At the HSE level, MnCrO4 (space group Cmcm) shows a calculated least direct gap of 1.23 eV. At the r²SCAN level, KO12Sb5Zn (space group C2/m, no. 12) shows a density of 5.22 g/cm³ and a cohesive energy of 4.11 eV/atom. According to GGA-PBE, GaNb5Zr2 (space group P4/mmm, no. 123) has a net magnetic moment of 0.00 μB per atom. At the r²SCAN level, F8Na3Ti (space group Cmcm, no. 63) shows a formation energy of -3.07 eV per atom. At the r²SCAN+U level, layered FeLiO2 (space group R-3m, no. 166) shows a calculated least direct gap of 1.51 eV. According to GGA-PBEsol, β-B2Mo (space group R-3m, no. 166) has a volume of 9.0 Å³ per atom. As measured, B2Mo (P6/mmm) has a volume of 8.27 Å³/atom (diffraction). At the r²SCAN level, BaCoF5 (space group P21, no. 4) shows a density of 5.24 g/cm³ and a cohesive energy of 4.70 eV/atom. According to GGA-PBE, CaTa2O6 (space group C2/m) (no spin) has a density of 6.49 g/cm³ and a cohesive energy of 7.09 eV/atom. According to r²SCAN+rVV10, ordered Sn0.5Ge0.5Te (space group R3m, no. 160) has a formation energy of -0.15 eV per atom. According to r²SCAN+rVV10, Br3LiRb2 (space group Cmcm, no. 63) has a net magnetic moment of 0.00 μB per atom. At the r²SCAN level, Ni4Sb (space group I4/m, no. 87) shows a net magnetic moment of 0.00 μB per atom. At the HSEsol level, BrCl5K2Sb (space group P-1, no. 2) shows a calculated band gap of 0.97 eV. At the GGA-PBE level, B2O5Si (space group Fdd2, no. 43) (no spin) shows a formation energy of -2.50 eV per atom. According to GGA-PBE, CsMnFeS3 (space group C2221) has a volume of 27.0 Å³ per atom. At the r²SCAN level, AgB4GaS8 (space group C2, no. 5) shows a formation energy of -0.44 eV per atom. According to r²SCAN, ordered K0.5Na0.5MgF3 (space group Fm-3m, no. 225) has a density of 3.06 g/cm³, an energy above competing phases of 29 meV/atom and a cohesive energy of 4.58 eV/atom. At the r²SCAN+rVV10 level, GaRbTe2 (space group C2/c, no. 15) shows a formation energy of -0.81 eV per atom. According to a study of an altermagnet's splitting in HSE06 (with r²SCAN+U's k-mesh correction), F7LiOV4 (space group P4mm, no. 99) (remark: from a coarse k-mesh) has a mean altermagnetic splitting in HSE06 of 0.191 eV. At the r²SCAN level, Ac2LiO6Ta (space group P21/c, no. 14) shows a volume of 13.5 Å³ per atom. According to GGA-PBE, IrO4V (space group P-421m, no. 113) has a density of 8.17 g/cm³, an energy above competing phases of 68 meV/atom, a cohesive energy of 5.78 eV/atom and a states at Fermi level of 0.07 per eV per atom. According to r²SCAN+U, Fe2Li5O9Si2 (space group C2/m, no. 12) has a largest atomic moment of 3.70 μB, a magnetisation of 0.00 T and a lead of parallel spins over the best other order of -0.8 meV per magnetic atom. At the r²SCAN level, Ga4YYb (space group P6/mmm, no. 191) shows a density of 7.08 g/cm³, an energy above competing phases of 25 meV/atom, a cohesive energy of 3.61 eV/atom and a states at Fermi level of 0.84 per eV per atom. According to r²SCAN, In2Ni3 (space group Pnma, no. 62) has a net magnetic moment of 0.00 μB per atom. According to GGA-PBE, Zr3Os4Si2 (space group P-6) has a density of 12.35 g/cm³, an energy above competing phases of 134 meV/atom, a cohesive energy of 7.38 eV/atom and a states at Fermi level of 0.82 per eV per atom.